Simulation summary

r2SCAN gives rhombohedral Na2BiNbO6 (space group No. 146) (remark: doubtful: it includes the strain energy of another functional's geometry) an energy of formation of -1.98 eV per atom. MACE-MPA-0 (machine-learned potential) gives hexagonal ordered Sn0.5Si0.5O2 (space group No. 173) (remark: without LO-TO splitting) a top optical phonon of 1062 cm⁻¹. PBEsol predicts that tetragonal La2Sc2PbSi (space group No. 107) (in the La2Sc2GeSi lattice) has a mean distance to the nearest neighbour of 2.930 Å and a mean distance from the Pb site to its 9 nearest neighbours of 3.125 Å. HSE06@PBE gives monoclinic Cd3ZnS2Se2 (space group No. 6) (under uniaxial strain of +0.75% in the [010] direction) a theoretical smallest direct gap of 1.466 eV. Measurements on SiO2 (P3221) find a volume of 13.03 Å³/atom (diffraction). Vashishta (force field) gives alpha-quartz SiO2 (space group No. 154) a volume of 12.6 Å³ per atom. PBEsol gives ScTaO4 (space group P21) a lowest optical phonon at the zone centre (negative if imaginary) of 120.8 cm⁻¹. revPBE predicts that Hf2WTiO8 (space group Pm) (-2.4% biaxial strain in the (001) plane) has a net moment of 0.06 μB per atom. LDA predicts that tetragonal CoFe3 (space group No. 123) has a density of states within about 0.2 eV of the Fermi level of 0.656 states/eV per atom, a mean Fermi velocity of 3.048 10⁵ m/s, a spin polarisation near the Fermi level of -3.07 % and a largest spin moment on one atom of 2.537 μB. PBE gives Ni20Al3B6 (space group Fm-3m) a largest spin moment on one atom of 0.000 μB. revPBE gives CaPb2 (space group P63/mmc) (-2% biaxial strain in the (0001) plane) a theoretical band gap of 0.00 eV. r2SCAN gives tetragonal Ba2TiSnO6 (space group No. 123) (+2% equibiaxial strain in (001)) a volume of 13.8 Å³ per atom. GFN1-xTB (tight binding) predicts that WZ InAs (-3% equibiaxial strain in (0001)) has an energy relative to the unstrained cell of 13.58 meV/atom and a mean in-plane stress, positive in tension of -2.601 GPa. CHGNet 0.3.0 (machine-learned potential) gives monoclinic ordered Ge0.75Si0.25O2 (space group No. 3) (under uniaxial strain of +1.5% in the [100] direction) a volume of 9.2 Å³ per atom. PBE+D3 predicts that ZnSe (space group P6222) has a lowest optical phonon at the zone centre (negative if imaginary) of 57.85 cm⁻¹. PBE+U gives monoclinic Cu2CoF5 (space group No. 15) a net moment of 0.50 μB per atom. Experimentally, unstrained Mo0.5W0.5S2 (alloy, P63/mmc) has a band gap of 1.4 eV (photoluminescence at ambient conditions). rev-vdW-DF2 gives hexagonal ordered Mo0.5W0.5S2 (space group No. 187) ((0001) in-plane biaxial strain of +1.6%, no out-of-plane cell relaxation) a theoretical band gap of 0.69 eV. PET-OMat-S (machine-learned potential) predicts that TiNbO4 (space group Cmmm) has a volume of 11.5 Å³ per atom. r²SCAN+rVV10 predicts that Tl2Ga2SbBi3 (space group Pm) has a theoretical band gap of 0.00 eV. MACE-MPA-0 (machine-learned potential) predicts that trigonal Sn2GeSe3 (space group No. 164) has a volume of 25.9 Å³ per atom. GFN1-xTB (tight binding) gives hexagonal ordered Si0.5Sn0.5 (space group No. 186) a bulk modulus of 64 GPa. PBE gives Ga4PAs2Sb (space group I-42m) an elastic Debye temperature of 319.2 K. revPBE predicts that rhombohedral Mo3Cr3Si2 (space group No. 155) (under uniaxial strain of +3% in the [0001] direction) has a density of states within about 0.2 eV of the Fermi level of 0.645 states/eV per atom. PBE gives tetragonal ordered CoGa0.5Al0.5 (space group No. 123) a lowest optical phonon at the zone centre (negative if imaginary) of 184.1 cm⁻¹. PBE+D3 gives rhombohedral MgCaO2 (space group No. 166) (+2% equibiaxial strain in (11-20)) a hole mass (harmonic mean over directions) of 0.924 m_e.